Calculated properties

We ran GW (G₀W₀@PBE) on zinc-blende Si0.5Ge0.5 (F-43m, no. 216) and found that its calculated minimum vertical band gap is 2.548 eV.
When intermetallic YAg2 (I4/mmm, no. 139) is calculated with PBE, the N(E) within ~0.2 eV of EF is 0.428 states/eV per atom and the Fermi-surface average of vF is 5.567 10⁵ m/s.
When hexagonal gallium telluride (P63/mmc, no. 194) is calculated with PBE+D3(BJ), the polycrystalline shear modulus in the Voigt-Reuss-Hill approximation is 17.14 GPa, the Young's modulus E in the Hill approximation is 42.32 GPa, the stiffness matrix element C11 is 72.51 GPa, the stiffness matrix element C12 is 19.28 GPa, the stiffness matrix element C13 is 9.64 GPa and the stiffness matrix element C33 is 34.95 GPa.
We ran LDA on ordered AlTe0.5Se0.25S0.25 (P3m1, no. 156) and found that its cell volume per atom is 26.0 Å^3/atom.
When yttrium scandium aluminum nitride (YSc2Al2N5) (R3m, no. 160) is calculated with MACE-MPA-0 (machine-learned potential) (remark: without LO-TO splitting), the highest Γ-point phonon frequency is 659 cm^-1.
When rock-salt yttrium nitride (Fm-3m, no. 225) (under biaxial strain of -0.8% in the (001) plane) is calculated with PBE0, the calculated band-gap energy is 1.78 eV. In experiments on unstrained YN (Fm-3m), the band gap is 1.5 eV.
We ran PBEsol on intermetallic Cu2Co3Ni3 (R-3m, no. 166) and found that its net magnetic moment μ is 0.83 μB per atom.
We ran PBEsol on tin titanium oxide (SnTi2O6) (C2, no. 5) and found that its Debye temperature from elastic constants is 204.2 K.
When HfTiO4 (F-43m) is calculated with GW (G₀W₀@PBE), the calculated minimum vertical band gap is 6.260 eV.
When ordered LiCaAs0.5Sb0.5 (P4mm, no. 99) is calculated with PBEsol, the cell volume per atom is 28.8 Å^3/atom.
When zinc tin oxide (ZnSn2O5) (Cmcm, no. 63) is calculated with revTPSS (remark: doubtful: it includes the strain energy of another functional's geometry), the heat of formation is -1.63 eV atom⁻¹.
When MoSeTe (P-6m2, no. 187) is calculated with PBE+D3(BJ), the B0 is 53 GPa.
When VO2 (vanadium dioxide) (I4/mmm, no. 139) is calculated with PBE, the N(E) within ~0.4 eV of EF is 0.443 states/eV per atom, the electron spin polarization in an energy window around EF is 65.44 %, the polycrystalline shear modulus in the Voigt-Reuss-Hill approximation is 10.57 GPa, the Young's modulus E in the Hill approximation is 30.37 GPa, the stiffness matrix element C11 is 80.68 GPa and the stiffness matrix element C12 is 73.65 GPa.
When ordered Sn0.3Si0.7 (I-4m2, no. 119) (ε_[001] = +1.5%, uniaxial) is calculated with GFN1-xTB (tight binding), the E_strain is 1.265 meV per atom and the axial stress under uniaxial loading (tensile positive) is 0.920 GPa.
When Ti (Fm-3m) is calculated with PBEsol, the N(E) within ~0.4 eV of EF is 1.613 states/eV per atom.
We ran PBE0@PBE on Pb6S5Se (P-3m1) and found that its calculated band-gap energy is 1.41 eV.
We ran PBEsol on Fe (Fm-3m) and found that its aggregate shear-wave velocity VS is 4.485 km/s and its Debye temperature from elastic constants is 689.8 K. Experiment gives Fe (Im-3m) a transverse speed of sound of 3240 m/s (298 K, Armco iron). Experiment gives Fe (α, bcc, Im-3m) a Debye temperature of 467 K.
We ran PBE0@PBE on 2H-SiC (P63mc) (+1% biaxial strain in the (0001) plane) and found that its calculated minimum vertical band gap is 5.551 eV. When unstrained SiC (3C, F-43m) is measured, the smallest direct gap is 6.0 eV (298 K).
When ordered Ba0.5Sr0.5Zr0.5Ti0.5O3 (F-43m, no. 216) (under biaxial strain of +2% in the (001) plane) is calculated with r2SCAN, the density ρ is 5.527 g cm⁻³, the average nearest-neighbour interatomic distance is 2.176 Å, the shortest O–neighbor distance in the first coordination shell is 1.945 Å, the maximum first-shell bond length around oxygen is 2.128 Å and the out-of-plane strain ε⊥ for the (001) orientation is -1.099 %.
When TiFePd (Imma) is calculated with PET-OMat-S (machine-learned potential), the cell volume per atom is 14.8 Å^3/atom.
When LiCl (lithium chloride) (P63mc, no. 186) is calculated with r2SCAN, the density ρ is 1.737 g cm⁻³, the average nearest-neighbour interatomic distance is 2.359 Å, the unit-cell parameter a is 3.886 Å, the unit-cell parameter c is 6.197 Å and the minimum distance from Li to any other atom is 2.359 Å. In experiments on LiCl (P63mc), a = 3.852, c = 6.118 Å (film, 223 K, powder X-ray diffraction). In experiments on LiCl (rock-salt, Fm-3m), the density is 2.07 g/cm³.
When NbSiCSn (Cm, no. 8) is calculated with PET-OMat-S (machine-learned potential), the lowest zone-center optical phonon frequency (negative if imaginary) is -77.80 cm^-1.
When LiGaNCl (R3m, no. 160) is calculated with PBE+D3(BJ), the cell volume per atom is 13.2 Å^3/atom.
When intermetallic RuPtCu2Al8 (C2, no. 5) is calculated with PBE, the unit-cell parameter a is 7.941 Å, the lattice parameter b is 6.044 Å, the unit-cell parameter c is 7.900 Å, the density ρ is 5.702 g cm⁻³, the average nearest-neighbour interatomic distance is 2.558 Å and the lattice parameter β (conventional cell) is 101.0 °.